Simulation summary

lead hafnium fluoride (PbHfF6) (#67)
functional: r2SCAN, of the electrons alone
refraction index: 1.684
optical birefringence: 0.019

rhombohedral germanium(II) telluride
functional: r2SCAN+rVV10, averaged at 300 K
⟨mh*⟩: 0.17 m_0
experiment: hole mass 0.3 m_e (2e+20 carriers per cm³, density-of-states)

CsLiRe2O8 (P-3)
functional: r2SCAN+rVV10
volume per atom: 17.2 A^3/atom

yttrium bismuth aluminum selenide (YBiAl2Se6) (#6)
functional: r2SCAN+rVV10
ΔHf: -1.12 eV/atom

calcium tantalum nitride (CaTaN2) (#59)
functional: DFT (r2SCAN)
mass density: 8.59 g/cc
signed distance to the hull of all other phases (positive above): 99 meV per atom
crystal binding energy relative to isolated atoms: 6.25 eV/atom
total DOS at the Fermi energy: 0.35 per eV per atom

MoTe2O7 (#31)
functional: r2SCAN+rVV10
volume per atom: 15.4 A^3/atom
experiment: MoTe2O7 (P21/c): volume 14.51 Å³/atom (diffraction)

rubidium thallium titanium oxide (RbTlTiO3) (#63)
functional: DFT (r2SCAN)
magnetization M: 0.00 μB per atom

Na2Ba2Po2O (#139)
functional: r2SCAN+rVV10
magnetization M: 0.00 μB per atom

LiBe2BS4 (#82)
functional: r2SCAN, at 0 K, by one route
spontaneous polarization: 0.0 μC/cm²

InSb2Te (#166)
functional: DFT (r2SCAN)
hyperbolic window width ΔE: 0.00 eV
C* value in CIELAB colour space: 6
CIE L*: 71
a* value: -1
color coordinate b*: -6
solar absorption efficiency of a flat surface: 58 %

KLiBr2 (Cmcm)
functional: hybrid DFT (HSE06)
calculated band-gap energy: 5.64 eV

Ge(NH3)Br2 (#8)
functional: hybrid DFT (HSE06)
calculated band-gap energy: 3.82 eV